At the PET-MAD-S 1.6 (machine-learned potential) level, BaLaAuSi3 (space group Amm2, No. 38) (remark: without LO-TO splitting) shows a highest phonon wavenumber at q = 0 (without LO–TO splitting) of 436 1/cm.
At the MACE-MPA-0 (machine-learned potential) level, BaSrTa2O6 (space group P4/mmm, No. 123) (remark: without LO-TO splitting) shows a highest phonon wavenumber at q = 0 (without LO–TO splitting) of 568 1/cm.
According to PET-OMAD-S (machine-learned potential), La2CrO6 (space group I-42m, No. 121) (remark: without LO-TO splitting) has a highest phonon wavenumber at q = 0 (without LO–TO splitting) of 914 1/cm. Measurements on La2CrO6 (C2/c) find a highest zone-centre phonon of 921 cm⁻¹ (powder, Raman).
At the PET-OMAD-S (machine-learned potential) level, GaAlAsSb (space group P3m1, No. 156) (remark: without LO-TO splitting) shows a highest phonon wavenumber at q = 0 (without LO–TO splitting) of 319 1/cm.
According to r2SCAN, hexagonal-diamond germanium (space group P63/mmc, No. 194) (sheared by +3% between the [1-100] and [0001] axes) (remark: without LO-TO splitting) has a highest phonon wavenumber at q = 0 (without LO–TO splitting) of 299 1/cm. Experiment gives unstrained Ge (4-layer polytype, P63/mmc) a highest zone-centre phonon of 299 cm⁻¹ (powder, Raman).
According to GFN1-xTB (tight binding), PbSi7C8 (space group P3m1, No. 156) (pressurized to 10 GPa) (remark: without LO-TO splitting) has a highest phonon wavenumber at q = 0 (without LO–TO splitting) of 939 1/cm.
At the optB88-vdW level, gamma''-iron mononitride (+1.6% [110] uniaxial strain) (remark: without LO-TO splitting) shows a highest phonon wavenumber at q = 0 (without LO–TO splitting) of 638 1/cm.
At the PBE+D3(BJ) level, tetragonal bismuthyl iodide (+1.6% biaxial strain parallel to (001), zero out-of-plane strain) (remark: without LO-TO splitting) shows a highest phonon wavenumber at q = 0 (without LO–TO splitting) of 417 1/cm.
According to PET-OMat-S (machine-learned potential), L12 La3In (space group Pm-3m, No. 221) (remark: without LO-TO splitting) has a highest phonon wavenumber at q = 0 (without LO–TO splitting) of 97 1/cm.
At the vdW-DF-cx level, AlYO3 (space group P3m1, No. 156) (pressurized to 2 GPa) (remark: without LO-TO splitting) shows a highest phonon wavenumber at q = 0 (without LO–TO splitting) of 698 1/cm.
According to PET-OMAD-S (machine-learned potential), a sheet of MoS2 (+1% uniaxial strain along a shortest lattice vector) (remark: without LO-TO splitting) has a highest phonon wavenumber at q = 0 (without LO–TO splitting) of 460 1/cm.
At the MACE-MPA-0 (machine-learned potential) level, Ru2Ni (space group C2/m, No. 12) (remark: without LO-TO splitting) shows a highest phonon wavenumber at q = 0 (without LO–TO splitting) of 210 1/cm.
At the SevenNet-0+D3(BJ) (machine-learned potential) level, KLiS2 (space group P3m1, No. 156) (remark: without LO-TO splitting) shows a highest phonon wavenumber at q = 0 (without LO–TO splitting) of 501 1/cm.
At the PBEsol level, beryllium (space group P63/mmc, No. 194) (remark: without LO-TO splitting) shows a highest phonon wavenumber at q = 0 (without LO–TO splitting) of 701 1/cm.
At the PET-OMat-S (machine-learned potential) level, CaMn2SbBi (space group P3m1, No. 156) (remark: without LO-TO splitting) shows a highest phonon wavenumber at q = 0 (without LO–TO splitting) of 190 1/cm.
According to PET-OMAD-S (machine-learned potential), Li2Ga5 (space group P4/mbm, No. 127) (remark: without LO-TO splitting) has a highest phonon wavenumber at q = 0 (without LO–TO splitting) of 367 1/cm.